Computed values

Formula	Space group	Case	Method	Remark	Result	measured
SrCaSi	Pnma	-	HSE06 hybrid DFT	-	computed band-gap energy 0.9 eV	-
monoclinic SnSi5Ge2C4	Pm	-	PET-MAD-S 1.6 (machine-learned potential)	-	polycrystalline shear wave velocity 4.061 km s⁻¹; Debye temperature Θ_D from the average sound velocity 543.7 K	-
tetragonal ZnSnSb2 (001)	P-4m2	film 14.1 angstroms in thickness	DFT (PBEsol)	-	surface formation energy 0.2 J/m^2	-
Sb2SeTe2	R3m	sheet, 1 layer	r2SCAN+D3(BJ)	doubtful	CBM depth below vacuum 4.1 eV	-
ilmenite CdSnO3	R-3	neutral O vacancy, 30-atom cell, from the pure elements	MACE-MPA-0 (machine-learned potential)	-	energy of formation 3.7 eV	-
Ni	-	slab cut parallel to the (110) plane, with a thickness of about 9 Å	DFT (PBE)	-	magnetic moment per atom 0.7 μ_B/atom	-
zinc-blende GaP	F-43m	V_Ga (q = 0), supercell of 32 atoms, under gallium-rich conditions	DFT (PBEsol)	doubtful: it includes the strain energy of another functional's geometry	energy of formation 4.5 eV	-
Zr3TiN2	Amm2	-	DFT (PBE)	-	average volume per atom 15 Å^3/atom	-
stibiocolumbite (SbNbO4)	-	Sn_Sb, dopant: Sn, 25%	DFT (PBEsol)	-	net magnetic moment of the simulation cell (spin only) 1 μB; largest atomic spin magnetic moment 0.105 μB	-
monoclinic ZnSnO3 (100)	C2/m	film 6.3 angstroms in thickness	DFT (PBE)	-	mean nearest-neighbor separation 1.981 angstrom; extent of the slab's atomic coordinates along the surface normal 4.357 angstrom; minimum interatomic distance 1.952 angstrom	-
TiNbCN	R3m	(11-20) surface, 6.1 Å film	DFT (PBEsol)	-	surface formation energy 3.2 J/m^2	-
NbWS3Te	P3m1	-	DFT-LDA	doubtful	electronic DOS in a window of about ±0.4 eV centered on the Fermi energy 0.486 states/eV per atom	-
tetragonal KAu4Sn2	I4/mcm	-	r2SCAN+rVV10	-	electronic DOS in a window of about ±0.4 eV centered on the Fermi energy 0.336 states/eV per atom	-
rhombohedral LiFe6Ge4	R-3m	-	DFT (PBEsol)	-	average volume per atom 12 Å^3/atom	volume = 13.13 Å³/atom (diffraction)
hexagonal Sr4AlGa3Ge4	P-6m2	-	SevenNet-l3i5 (machine-learned potential)	-	maximum zone-centre vibrational frequency of the computational cell 316.2 1/cm	-
trigonal NbMo2 (0001)	P-3m1	film 11.2 angstroms in thickness	rVV10	doubtful: it includes the strain energy of another functional's geometry	surface formation energy 3.4 J/m^2	-
trigonal CoNi2 (0001)	P-3m1	film 6.0 angstroms in thickness	DFT (PBEsol)	-	surface formation energy 2.2 J/m^2	-
trigonal NbMoN2	P3m1	Ta_Nb (site 2 of 2), 1 in every 8 substituted	DFT (PBE)	-	electronic DOS in a window of about ±0.4 eV centered on the Fermi energy 0.330 states/eV per atom	-
HgCd2S2Se	P3m1	(11-20) surface, 4.2 Å film	DFT (PBEsol)	-	mean nearest-neighbor separation 2.473 angstrom; extent of the slab's atomic coordinates along the surface normal 2.817 angstrom; minimum interatomic distance 2.443 angstrom	-
monoclinic Pt3Zn3Ge2	Pm	-	DFT (PBEsol)	-	electronic DOS in a window of about ±0.4 eV centered on the Fermi energy 0.328 states/eV per atom	-
AuGa2	-	slab cut parallel to the (111) plane, approximately 7 Å thick, with Al on the outermost Ga sites	DFT (PBE)	-	electronic DOS in a window of about ±0.2 eV centered on the Fermi energy 0.407 states/eV per atom	-
monoclinic OsSbSe (010)	P21/c	film 12.6 angstroms in thickness	PBE0@PBE	-	CBM depth below vacuum 4.4 eV	-
orthorhombic NaScSe2O6	Pnma	Hf_Sc, 1 in every 4 substituted	DFT (PBEsol)	doubtful: two programs disagree under PBEsol	computed widest gap in the density of states around E_F 2.855 eV; computed HOMO-LUMO gap 0.142 eV	undoped NaScSe2O6 (Pnma): optical gap = 5.5 eV (298 K, UV-vis diffuse reflectance)
ZrTiN2	P4/mmm	Pb substituting for Ti, 1 in 8	DFT-LDA	doubtful: it includes the strain energy of another functional's geometry	substitution energy 7.0 eV	-